Simulation summary

Task: estimate the r2SCAN+rVV10 result for Hf2SiAsTe2 [P-4m2].
Answer: bulk modulus B 51 GPa

When Mg0.8Fe0.2O (alloy, cubic B1 (rocksalt), high-spin, Fm-3m) is measured, the bulk modulus is 158 GPa (300 K, synchrotron powder XRD in diamond-anvil cell).
Task: estimate the r2SCAN+U result for Mg4FeO5 [P-1].
Answer: bulk modulus B 159 GPa

Q: What does r2SCAN give for YMgPt [Pnma]?
A: The bulk modulus B is 91 GPa.

Q: What does r2SCAN give for Ti4IrCu [P4/mmm]?
A: The bulk modulus B is 158 GPa.

Q: What does r2SCAN give for Co3Ni [Pmm2]?
A: The bulk modulus B is 227 GPa.

Task: estimate the r2SCAN+U result for AgCoRhF6 [P312].
Answer: bulk modulus B 57 GPa

Task: estimate the r2SCAN result for Ag4Zn2Ga [Cmmm].
Answer: bulk modulus B 92 GPa

Q: What does r2SCAN give for NiPd3Ge4 [Pm]?
A: The bulk modulus B is 140 GPa.

Task: estimate the r2SCAN result for GdRu2B2 [Fddd].
Answer: bulk modulus B 189 GPa

Task: estimate the r2SCAN result for L12 LaPd3 [Pm-3m].
Answer: bulk modulus B 119 GPa

Task: estimate the r2SCAN result for Ca2Pd3AuAl4 [P-4m2].
Answer: bulk modulus B 92 GPa

Q: What does r2SCAN give for MgPd4Cu3 [P4/mmm]?
A: The bulk modulus B is 153 GPa.